Simulation summary

[PET-OMAD-S (machine-learned potential)] Rh3Ag2Sb in P-3m1, +2.4% biaxial strain in the (0001) plane: lowest optical phonon frequency at Γ (imaginary shown as negative) = 74.90 cm-1
[r2SCAN+SOC] TiNb2Mo3 in Cmmm: volume per atom = 16 Å³/atom
[DFT-PBEsol] Sc2InGaO6 in P-3m1, ε = -3% along [0001], all other strain components zero (remark: without LO-TO splitting): ω_max(Γ) = 678 cm-1
[DFT-r2SCAN] TiCrRu5Ir in Amm2, at 16 GPa: lattice constant a = 3.712 Å, length of lattice vector b = 7.491 Å, length of lattice vector c = 7.472 Å, ρ = 12.74 g/cm3, mean NN distance = 2.571 Å, shortest bond length from Cr to its first coordination sphere = 2.542 Å
[DFT-PBEsol] CsInW2O8 in P-3m1, biaxially strained by -3% in the (10-10) plane, cell otherwise fixed (remark: without LO-TO splitting): ω_max(Γ) = 1019 cm-1
[PET-OMat-S+D3(BJ) (machine-learned potential)] Mg2Cl3Br in Pmm2: formation energy from the elements = -1.9 eV/atom
[BEEF-vdW] PtNi2Ga3 in P4/mmm: volume per atom = 14 Å³/atom
[PET-OMat-S (machine-learned potential)] Hg6Se4TeS in Cm: formation energy from the elements = -0.2 eV/atom
[DD-RSH-CAM] BeAg2TiSe4 in I-42m, keeping the BeAg2TiS4 lattice: calculated lowest direct bandgap = 2.127 eV
[DFT-PBEsol] CaPbC4N4S4 in C2: bulk modulus K = 30 GPa
[WC] Ca3GaO in Pm-3m, (001) in-plane biaxial strain of -1.6%: near-Fermi-level density of states (DOS, window half-width ≈ 0.2 eV) = 0.708 states/eV per atom
[DFT-r2SCAN] Ir in R-3m: volume per atom = 14 Å³/atom; vs measured: Ir (Fm-3m): volume = 14.15 Å³/atom (diffraction)